With PET-MAD-S 1.6 (machine-learned potential), we obtain for tetragonal Ta2MoGa (P4/mmm) an elastic tensor component C44 of 61.59 GPa, a ν_VRH of 0.327, a polycrystalline longitudinal sound velocity of 4.358 km/s, a transverse sound velocity vt of the polycrystalline aggregate of 2.210 km/s and a Debye temperature ΘD from the average sound velocity of 289.9 K. Calculations on a sheet of La2PbI2 (R-3m) (2 layers) with r²SCAN+D3(BJ) yield a theoretical bandgap of 0.51 eV. With r²SCAN+rVV10, we obtain for the orthorhombic NbW(010) surface (Cmmm) (d_slab = 6.8 Å) a density of states N(E) averaged over approximately EF ± 0.2 eV of 0.930 states/eV per atom. With AM05, we obtain for a Cl substitutional on O (Cl_O) in scrutinyite (lead(IV) oxide) (on 1 of 16 sublattice sites) a theoretical energy separation between the highest filled and lowest empty states of 0.000 eV. With DFT (r2SCAN), we obtain for a neutral Zr vacancy defect (Vac_Zr) in tetragonal HfZr2Pt4Sb4 (I-42m) (33 atoms/cell) a mean radial displacement of the defect's first coordination shell (positive outward) of 0.073 Å and a largest displacement of a host atom of 0.111 Å. With hybrid DFT (HSE06), we obtain for the orthorhombic SrN6(010) surface (Fddd) (d_slab = 8.6 Å) a theoretical direct gap Eg,dir of 4.904 eV. Calculations on an ultrathin sheet of beta-cuprous iodide (P-3m1) (layer count 1) with PET-OMat-S+D3(BJ) (machine-learned potential) yield a cleavage energy Ecl of 0.37 J m-2. Calculations on a Ga substitutional on Cd (Ga_Cd) (site 1 of 3) in trigonal Cd3Zn3Se2Te4 (P3m1) (on 1 of 12 sublattice sites) with hybrid DFT (HSE06) (remark: doubtful: the k-mesh, or the interpolation on it, may be too coarse) yield a theoretical largest spacing between adjacent energy levels near the Fermi level of 0.945 eV. With DFT (r2SCAN), we obtain for the (101) surface of ScCr2Ga4 (I4/mmm) (7.8 Å film) (remark: doubtful: the cells may be in different spin or electronic states, so their differences needn't come from the stated change) a magnetic moment per atom of 0.01 Bohr magnetons per atom. With DFT (PBEsol), we obtain for the (110) surface of Ti6N5 (C2/m) (4.3 Å film) a density of states N(E) averaged over approximately EF ± 0.2 eV of 0.771 states/eV per atom. Calculations on a S substitutional on O (S_O) (5-fold site) in trigonal Na2BaMgP2O8 (P-3) (on 1 of 24 sublattice sites) with hybrid DFT (HSE06) yield a theoretical largest spacing between adjacent energy levels near the Fermi level of 6.002 eV and a theoretical energy separation between the highest filled and lowest empty states of 6.002 eV. Calculations on hexagonal LaPt2Ga (P63/mmc) with DFT (r2SCAN) yield an a-axis lattice constant of 4.393 Å, a cell length c of 9.939 Å, a crystal density of 11.97 g cm⁻³, a mean nearest-neighbor separation of 2.747 Å and a min. internuclear distance of 2.620 Å. Calculations on a Ge substitutional on Co (Ge_Co) in CsCl-type cobalt monoaluminide (on 1 of 16 sublattice sites) with DFT (r2SCAN) yield an a-axis lattice constant of 2.852 Å, an average bond length at the dopant site (8 nearest neighbors) of 2.580 Å and a relative change in volume per atom of 3.301 %. Calculations on the rhombohedral Y3Se2(11-20) surface (R-3m) (d_slab = 5.8 Å) with PET-OMAD-S (machine-learned potential) yield a surface energy σ of 0.98 J m-2. Calculations on a neutral Cr vacancy defect (Va_Cr) (next to 4 Cr and 4 V) in cubic VCr2Mn (F-43m) (32-atom supercell, referenced to the pure elements) with MS-B86bl (remark: doubtful: it includes the strain energy of another functional's geometry) yield a defect formation energy of 2.71 eV. With PBEsol+DMFT, we obtain for Mn4AlSnC2 (P-6m2) (remark: not the ground state) a largest local d moment surviving at long times in the paramagnet of 1.346 μB, a max. d-shell μ_inst of 2.287 μB and a quasiparticle mass enhancement of 2.922. With HISS, we obtain for the (11-20) surface of Ti2PdN (R-3m) (5.9 Å film) a density of states N(E) averaged over approximately EF ± 0.2 eV of 0.499 states/eV per atom. With DFT (r2SCAN), we obtain for a P substitutional on Te (P_Te) (site 1 of 2) in tetragonal ordered BeSe0.25Te0.75 (P-4m2) (on 1 of 24 sublattice sites) a ΔE_sub of 1.08 eV. Calculations on the monoclinic Ga3NPSb(010) surface (Cm) (d_slab = 7.5 Å) with hybrid DFT (HSE06) yield a theoretical bandgap of 2.00 eV. Calculations on a Co substitutional on Ru (Co_Ru) (site 4 of 5) in hexagonal Ru4Ir (P-6m2) (Co doping level: 12.5%) with PBEsol+SOC yield a density of states N(E) averaged over approximately EF ± 0.4 eV of 0.929 states/eV per atom, a total magnetic moment per cell of 1.217 μB, a maximum spin magnetic moment on a single atom of 1.234 μB and a maximum absolute local orbital moment of 0.063 μB. With hybrid DFT (HSE06), we obtain for the tetragonal LaIrSn3(100) surface (I4mm) (d_slab = 4.8 Å) a density of states N(E) averaged over approximately EF ± 0.2 eV of 0.674 states/eV per atom. With hybrid DFT (HSE06), we obtain for the tetragonal BaCuCrAs2(100) surface (I-4m2) (d_slab = 8.1 Å) a density of states N(E) averaged over approximately EF ± 0.2 eV of 0.196 states/eV per atom, an electron spin polarization in an energy window around EF of 99.13 % and a maximum spin magnetic moment on a single atom of 3.377 μB. Calculations on an As substitutional on Te (As_Te) (site 2 of 2) in monoclinic Ag2ZnSnSTe3 (Cm) (on 1 of 12 sublattice sites) with BEEF-vdW (remark: doubtful: it includes the strain energy of another functional's geometry) yield a ΔE_sub of 0.73 eV. Calculations on Pb3TeO4I2 (Amm2) with SevenNet-0 (machine-learned potential) yield a formation energy of -1.10 eV atom⁻¹. With TM, we obtain for a neutral Ir vacancy defect (Vac_Ir) (next to 12 Ir) in tetragonal Ir3Pt (P4/mmm) (48 atoms/cell) a density of states N(E) averaged over approximately EF ± 0.4 eV of 1.103 states/eV per atom. Calculations on a La substitutional on Y (La_Y) in monoclinic BaYF5 (C2/c) (on 1 of 4 sublattice sites) with AM05 yield a ΔE_sub of 0.30 eV. With sX-LDA, we obtain for the (100) surface of Ba2InO3F (P4/nmm) (4.2 Å film) an ionisation energy of 5.39 eV. With MACE-MPA-0 (machine-learned potential), we obtain for V2Fe3S4 (Cm) a transverse sound velocity vt of the polycrystalline aggregate of 2.492 km/s and a Debye temperature ΘD from the average sound velocity of 342.4 K. With DFT (r2SCAN), we obtain for a neutral Zn-on-Sc antisite (Zn_Sc) in cubic ordered Sc2Cd0.5Zn0.5O4 (F-43m) (28 atoms/cell) a mean radial displacement of the defect's first coordination shell (positive outward) of -0.008 Å and a largest displacement of a host atom of 0.068 Å. Calculations on a thin film exposing the (010) face of Ta5Sn (t_film ≈ 14 Å, surface ∥ parent {110}_cubic) with optB88-vdW yield a vacuum work function of 4.61 eV. With DFT (PBEsol), we obtain for Y2NbVO8 (I-4m2) a formation energy of -3.15 eV atom⁻¹. Calculations on monoclinic Cu2SiS3 (Cc) with PBEsol+SOC yield a theoretical largest spacing between adjacent energy levels near the Fermi level of 1.215 eV and a theoretical energy separation between the highest filled and lowest empty states of 1.215 eV. In experiments on it, the band gap is 2.56 eV (powder).